According to PET-OMat-S (machine-learned potential), Al4BAs3Bi2 [R3m] (remark: without LO-TO splitting) has a top zone-centre optical mode of 574 1/cm. At the DFT (PBEsol) level, Pb6HfO8 [Fm-3m] shows a minimum optical phonon frequency ω_min at the Γ point (imaginary modes negative) of -199.5 1/cm. According to PBEsol+DMFT, cubic perovskite PbMoO3 [Pm-3m] has a theoretical E_gap of 0.00 eV. At the MS-B86bl level, CsCdGaCl6 [P312] (remark: doubtful) shows a direction-averaged hole mass mh (harmonic mean) of 4.314 m0. According to HSE06 hybrid DFT, cadmium metavanadate [Amm2] (on the lattice of ZnV2O6) has a theoretical E_gap of 3.42 eV. In experiments on unstrained BaAg2Sn2 (I4/mmm), the volume is 26.26 Å³/atom (diffraction). According to r2SCAN meta-GGA, BaAg2Sn2 [I4/mmm] (+0.75% biaxial strain in the (100) plane) has an average volume per atom of 27.3 Å³ per atom. According to r2SCAN meta-GGA, In2Ga2AsSb3 [P-4m2] has a formation energy per atom of -0.26 eV/atom. At the rev-vdW-DF2 level, BaPtInSn2 [Imm2] shows a formation energy per atom of -0.61 eV/atom. According to HSE06 hybrid DFT, AlIn3Se4 [Pm-3m] has an average volume per atom of 23.9 Å³ per atom. At the rev-vdW-DF2 level, GeSiC [Cm] shows a theoretical E_gap of 0.00 eV. According to HSE06 hybrid DFT, Ti6Mo2CuNi3 [I4mm] (remark: doubtful: the cell and its end members may not have kept one structure) has a mixing enthalpy with respect to P4/mmm Ti3MoCu2 and P4/mmm Ti3MoNi2 of 5.102 meV/atom. At the HSE06 hybrid DFT level, Y2ZrRh3 [P-3m1] shows an average volume per atom of 19.0 Å³ per atom. At the DFT (PBEsol) level, ZrIrP [F-43m] (remark: doubtful) shows a direction-averaged hole mass mh (harmonic mean) of 0.302 m0. According to GAM, MoCo8 [I4/mmm] (remark: doubtful) has a theoretical E_gap of 0.00 eV. According to G0W0+BSE, Sc2InAlN4 [Pm] (+1% biaxial strain in the (010) plane) has a refractive index n at 589 nm with electron-hole interaction of 2.622. At the HSE06 hybrid DFT level, Rb4CdP2 [R-3m] shows an electron effective mass of 0.27 m0.